Computed values

Ba₃Sn₂Te₇ in I4/mmm, under an applied pressure of 0.5 GPa / DFT (r2SCAN) (remark: doubtful) / DOS near EF (about ±0.4 eV) 0.303 states/eV per atom
Al₇As₃Sb₄ in Cm / DFT (r2SCAN) / CBM effective mass 0.36 mₑ
InS, sheet, on the lattice of InSe / GLLB-SC / calculated band gap 2.09 eV
ordered Hg₀.₅Cd₀.₅Cl₂, nanosheet / hybrid DFT (HSE06) / calculated direct gap Eg,dir 4.131 eV
LaLiO₄V in P4/nmm / DFT (r2SCAN) / magnetic moment per atom 0.00 μ_B/atom
GaHfZr in Ima2, at the lattice parameters of HfZrAl / DFT-LDA / calculated band gap 0.00 eV
SrCaHf2O6 in P4/mmm / DFT (PBEsol) (remark: doubtful) / hole effective mass mh* harmonically averaged over directions 1.219 mₑ
ordered Cd₀.₅Hg₀.₅S₀.₅Te₀.₅ in P4/mmm / DFT (PBEsol) (remark: without LO-TO splitting) / highest Γ-point phonon frequency 166 cm⁻¹
CoHf₂Ni₃Si₄ in C222, -0.75% (001) biaxial strain / DFT (PBE) / magnetic moment per atom 0.09 μ_B/atom
FeNi₃ in R-3m, +1.5% (0001) biaxial strain / PET-OMat-S (machine-learned potential) / total energy per atom referenced to zero strain 5.888 meV/atom / direction-averaged in-plane stress σip (positive for tension) 5.502 GPa
HfSe₆TiZr in P3m1 / DFT (r2SCAN) / crystallographic density Dx 6.797 g/cm3 / mean nearest-neighbour (NN) spacing 2.635 Å / lattice constant a 4.937 Å / c-axis length 9.160 Å / average distance from the Se site to the atoms in its nearest-neighbour shell 3.016 Å
AlB₆N₄Sb₃ in Cm / PET-MAD-S 1.6 (machine-learned potential) / volume 12.2 Å3/atom
ordered Ga₀.₅Al₀.₅N in P3m1, under +4.5% shear between [0001] and [1-100] / PET-OMAD-S (machine-learned potential) / total energy per atom referenced to zero strain 6.496 meV/atom / shearing stress 4.222 GPa
KScHf2O6 in Amm2, at 10 GPa / AM05 (remark: doubtful) / CBM effective mass 2.47 mₑ
zinc blende AsGa in F-43m, +1.6% [110] uniaxial strain, lateral dimensions fixed / GFN1-xTB (tight binding) (remark: without LO-TO splitting) / highest Γ-point phonon frequency 210 cm⁻¹; vs measured: unstrained AsGa (F-43m): highest zone-centre phonon = 269.1 cm⁻¹ (polycrystal, 295 K, micro-Raman)
Ba₂KO₉Ta₃ in P-3m1 / MS2 / calculated band gap 0.00 eV
LaPd5 in P6/mmm, -3% biaxial strain in the (0001) plane / DFT (PBEsol) / DOS near EF (about ±0.2 eV) 0.712 states/eV per atom
ordered Ga₀.₇₅Al₀.₂₅P₀.₂₅Sb₀.₇₅ in Cm / PET-OMAD-S (machine-learned potential) / volume 26.3 Å3/atom
CoLi₆MnN₄ in I222, +1.5% (001) biaxial strain / AM05 (remark: doubtful) / DOS near EF (about ±0.4 eV) 0.406 states/eV per atom
Hf3SnSe2S6, sheet / DFT (PBEsol) / calculated band gap 0.00 eV
MgO₂Pb in P4mm / rev-vdW-DF2 / crystallographic density Dx 6.248 g/cm3 / mean nearest-neighbour (NN) spacing 2.104 Å / lattice constant a 3.993 Å / c-axis length 4.393 Å / average distance from the Mg site to its 4 nearest neighbors 2.024 Å
C₂CrTi in R-3m, ε_biax = +1.5% in the (0001) plane, all other strains zero / PET-OMat-S (machine-learned potential) / total energy per atom referenced to zero strain 6.754 meV/atom / direction-averaged in-plane stress σip (positive for tension) 7.601 GPa
Be₂MgN₂ in P-3m1 / DFT (r2SCAN) / calculated band gap 4.79 eV
CaY2SnS6 in P-6m2 / PET-OMat-S (machine-learned potential) / volume 26.0 Å3/atom